When Mn4PdTe4 (I-42m) is calculated with r²SCAN+rVV10, the enthalpy of formation is -0.46 eV/atom.
When LiPr2IrO6 (P21/c) is measured, the volume is 12.08 Å³/atom (diffraction). When double perovskite LiPr2IrO6 is calculated with DFT-PBE, the mean atomic volume is 12.5 Å^3/atom.
We ran DFT-r2SCAN on ordered Zr0.5Ti0.5Se (P-6m2, hexagonal) and found that its shear modulus is 80 GPa and its Young's modulus E is 197 GPa.
When SbSF (Pmc21, orthorhombic) is calculated with r²SCAN+D4, the mean atomic volume is 21.5 Å^3/atom.
We ran DFT-r2SCAN on Sm4ThCo2B6 (R-3m, rhombohedral) and found that its shear modulus is 74.4 GPa and its Young's modulus E is 180 GPa.
Experiment gives MgSe (Fm-3m) a formation enthalpy of -272.3 kJ/mol (rocksalt, 298 K). We ran r²SCAN+rVV10 on rock-salt MgSe and found that its enthalpy of formation is -1.47 eV/atom.
We ran DFT-PBEsol on EuBO3 (R-3c) and found that its non-f band gap (PBEsol, valence from the Hubbard-I limit) is 4.6 eV.
Measurements on LiInS2 (Pna21) find a band gap of 3.57 eV (orthorhombic, direct). We ran DFT-HSE06 on β-NaFeO2-type LiInS2 and found that its theoretical minimum direct band gap is 3.35 eV.
When MnFeRuSb (F-43m) is calculated with DFT-r2SCAN, the mean atomic volume is 14.4 Å^3/atom.
We ran DFT-r2SCAN on La4Fe3O12 (P-1) and found that its mean atomic volume is 12.3 Å^3/atom.
Experiment gives BaCoS2 (P4/nmm) an ordered moment of 3 μB (for Co, roughly, by neutron diffraction, on a powder). We ran DFT-HSE06 on BaCoS2 (Cmcm) and found that its maximum local moment m_max is 2.46 Bohr magnetons, its spontaneous magnetization is 0.00 T and its E(lowest non-FM order) − E(FM) is -109 meV per magnetic atom.
We ran DFT-HSE06 on K2Zr(BO3)2 (R-3m, rhombohedral) and found that its theoretical band gap is 5.34 eV.
When V2WRh9 (R-3m, rhombohedral) is calculated with DFT-r2SCAN, the enthalpy of formation is -0.38 eV/atom.
Experiment gives AlN (P63mc) a density of 3.3 g/cm³ (ceramic, AlN > 97%) and a cohesive energy of 5.76 eV per atom (heats of formation). When AlN is calculated with DFT-r2SCAN, the mass per unit volume is 3.27 g cm⁻³, the energy above the convex hull of competing phases is -1623 meV per atom and the cohesive energy Ec is 5.82 eV/atom.
We ran r²SCAN+rVV10 on TlAgCdSe2 (P3m1, trigonal) and found that its enthalpy of formation is -0.44 eV/atom.
When Cs2AgTeCl (P-6m2) is calculated with DFT-r2SCAN, the mean atomic volume is 39.9 Å^3/atom.